First-principles data

[PBEsol] Zr₂TaIr in P4₂/mmc, #131: N(E) within ~0.2 eV of EF = 0.900 states/eV per atom, arithmetic mean of the Voigt and Reuss shear moduli = 45.91 GPa, E_Hill = 127.2 GPa, elastic tensor component C11 = 286.6 GPa, elastic tensor component C12 = 127.6 GPa, elastic tensor component C13 = 124.1 GPa
[HISS] LiCuGa2Se4 in I-4, +0.75% uniaxial strain along [110]: computed E_gap = 2.55 eV
[PBEsol] L21 TiCu₂In: formation energy = -0.15 eV per atom
[LDA] MgCo₆P₄ in P-6m2, #187: cell volume per atom = 10.8 Å³ per atom; vs experiment: volume 11.62 Å³/atom (diffraction)
[r2SCAN] Na2CdSiSe2Te2 in C2: computed E_gap = 1.46 eV
[HSE06] Mg2C3 in C2/m, +3.6% uniaxial strain along [001]: wavenumber of the lowest-lying optical phonon at the Brillouin zone centre (negative if imaginary) = 233.3 cm-1
[DD-PBE0] cubic BaF₂ in Fm-3m, #225, biaxially strained by +1.6% in the (110) plane, cell otherwise fixed: computed lowest direct band-gap energy E_dir = 11.39 eV; vs experiment: unstrained BaF2 (fluorite, Fm-3m): smallest direct gap 11.0 eV (single crystal, Γ15-Γ1 interband transition, above exciton peak, reflection spectra)
[MN15] CaMg2NAs in P4/mmm: strong-absorption onset (α = 10 μm⁻¹) = 2.980 eV, R at 589 nm = 23.68 %, real refractive index (589 nm) = 2.896, k at 589 nm = 0.000, real refractive index (193 nm) = 2.843, k at 193 nm = 2.373
[HSE06] ZnHgSe₂ in Cmmm, #65 (remark: doubtful: it includes the strain energy of another functional's geometry): HgSe–ZnSe mixing energy (P42/mnm endmembers as reference) = 12.97 meV atom⁻¹
[PBEsol] Ba₂LaRuO₆ in P-1, #2, under an applied pressure of 4 GPa (remark: not the ground state; without LO-TO splitting): maximum zone-center phonon frequency (no LO-TO splitting) = 754 cm-1
[r2SCAN] NaTlS₂ in R-3m, #166: average lattice thermal conductivity at room temperature = 1.406 W m-1 K-1, 300 K lattice thermal conductivity (LTC) transverse to the c axis = 1.614 W m-1 K-1, c-axis phonon thermal conductivity κph at room temperature = 0.990 W m-1 K-1, average lattice thermal conductivity of the isotopically pure crystal at room temperature = 1.407 W m-1 K-1
[PET-MAD-S 1.6 (machine-learned potential)] Ta₂WGe₂Si₄ in C222, #21: cell volume per atom = 14.4 Å³ per atom
[r2SCAN+SOC] Hf₅Sc₃In in Fmm2, #42 (remark: doubtful: it includes the strain energy of another functional's geometry): formation energy = -0.04 eV per atom
[HSE06] ZnIn₃PTe₂Se₂ in P1, #1: mean interatomic distance between selenium and its 3 nearest neighbouring atoms = 2.582 Å
[r2SCAN] RbAgCdTe₂ in I-4m2, #119: wavenumber of the lowest-lying optical phonon at the Brillouin zone centre (negative if imaginary) = 29.44 cm-1
[Stillinger-Weber (force field)] CdS in P63mc, at 6 GPa: cell volume per atom = 22.8 Å³ per atom; vs experiment: CdS (F-43m) at ambient pressure: volume 24.81 Å³/atom (diffraction)
[LDA] ScInCl4Br2 in C2: me* = 0.86 mₑ
[HSE06] Ba₃Hf₂ZrO₉ in P-3m1, #164: cell volume per atom = 14.6 Å³ per atom
[r2SCAN+rVV10] CsKMnF₂Cl₄ in I-4m2, #119: net magnetization = 0.33 Bohr magnetons per atom
[rSCAN] MgPtCuIn in F-43m, #216: cell volume per atom = 16.3 Å³ per atom
[PBEsol] BaPbBO3Br in P3, +1.2% biaxial strain in the (0001) plane (remark: without LO-TO splitting): maximum zone-center phonon frequency (no LO-TO splitting) = 1194 cm-1
[r2SCAN] Nb₄AlC₂P in P-6m2, #187: formation energy = -0.76 eV per atom
[HSE03] Ni₂B in I4/mcm, #140, biaxially strained by +2% in the (001) plane, cell otherwise fixed: N(E) within ~0.2 eV of EF = 0.438 states/eV per atom, elastic strain energy = 13.30 meV atom⁻¹, mean in-plane stress σ∥ (positive = tensile) = 11.73 GPa
[PBEsol] SnPb₃Ge₄ in P3m1, #156 (remark: without LO-TO splitting): maximum zone-center phonon frequency (no LO-TO splitting) = 238 cm-1